Simulation summary

We ran MACE-MPA-0 (machine-learned potential) on Ru (uniaxial strain ε = +1.5% along [0001]) and found that its volume is 14.0 Å³ per atom. Experimentally, unstrained Ru (P63/mmc) has a volume of 13.55 Å³/atom (diffraction).
When TiPt2S5Se in P3m1 is calculated with HSE06+D3(BJ), the calculated band gap is 0.29 eV.
When TiNb2CN2 in P-3m1 is calculated with PET-OMAD-S (machine-learned potential), the volume is 10.3 Å³ per atom.
When NH4At in Imm2 ((001) in-plane biaxial strain of -1%) is calculated with N12 (remark: without LO-TO splitting), the top zone-centre optical mode is 3369 1/cm.
When ZnSi in R-3m is calculated with vdW-DF-cx (remark: doubtful), the mean magnitude of the group velocity on the Fermi surface is 11.31 10⁵ m/s.
We ran PET-MAD-S 1.6 (machine-learned potential) on Ru2Al3 in P-3m1 and found that its formation energy is -0.48 eV atom⁻¹.
We ran optB86b-vdW on NbAu2 in P6/mmm (under an applied pressure of 4 GPa) and found that its volume is 16.8 Å³ per atom. Experimentally, NbAu2 (P6/mmm) at ambient pressure has a volume of 16.69 Å³/atom (diffraction).
We ran GGA-PBEsol on CaYTiPt2 in I-4m2 (in the unit cell of CaScTiPt2) and found that its ρλ along the c-axis is 18.27 10⁻¹⁶ Ω m².
When Hf2WPd in P4/mmm (uniaxial ε_[110] = +4.5%, ε⊥ = 0) is calculated with r²SCAN (remark: without LO-TO splitting), the top zone-centre optical mode is 160 1/cm.
We ran PET-OMat-S (machine-learned potential) on InGa5P6 in R3 (remark: without LO-TO splitting) and found that its top zone-centre optical mode is 366 1/cm.
We ran GGA-PBEsol on MgAl2Te4 in P4/nbm (remark: without LO-TO splitting) and found that its top zone-centre optical mode is 361 1/cm.
We ran HISS on Mo3Ge in P4/mmm and found that its electronic DOS in a window of about ±0.2 eV centered on the Fermi energy is 0.519 states/eV per atom and its mean magnitude of the group velocity on the Fermi surface is 6.069 10⁵ m/s.
We ran GGA-PBEsol on ordered Sn2.5Si0.5N4 in Pm and found that its formation energy is 0.05 eV atom⁻¹.
We ran r²SCAN on ordered Al0.5In0.5N in Pmn21 and found that its modulus of rigidity (Hill average) is 87.19 GPa, its polycrystalline Young's modulus (Hill) is 223.3 GPa, its polycrystalline Poisson's ratio ν (Hill average) is 0.280, its Vickers hardness HV from an empirical formula is 13.17 GPa and its polycrystalline P-wave velocity is 7.188 km s⁻¹.
We ran optB88-vdW on Sr2TeI2 in R-3m and found that its compression modulus is 17 GPa.
We ran GGA-PBEsol on ZnCd3Se2Te2 in Amm2 (remark: without LO-TO splitting) and found that its top zone-centre optical mode is 180 1/cm.
When PbO2 in C2/m is calculated with r²SCAN, the volume is 14.7 Å³ per atom. In the lab, PbO2 (P42/mnm) shows a volume of 13.88 Å³/atom (diffraction).
We ran r²SCAN on La2CuAgGe2 in P-6m2 and found that its ρλ along the c-axis is 213.2 10⁻¹⁶ Ω m².
We ran GGA-PBEsol on HfPd2Cu in I4/mmm and found that its formation energy is -0.65 eV atom⁻¹.
When RbNaO in F-43m is calculated with HSE, the volume is 20.7 Å³ per atom.
We ran optB88-vdW on Zr4PdAg in Cmmm and found that its formation energy is -0.31 eV atom⁻¹.
We ran rVV10 on Hf2S4Br3Cl in P1 (remark: doubtful) and found that its average electron effective mass is 2.66 mₑ.
When Hf3Cu in P4/mmm (in the unit cell of Hf3Pd) is calculated with GGA-PBEsol, the ρ(300 K) is 49.5 μΩ·cm.
We ran r2SCAN+rVV10 on BiAsSe3 in R3m and found that its harmonic mean of the directional hole effective masses is 0.733 mₑ.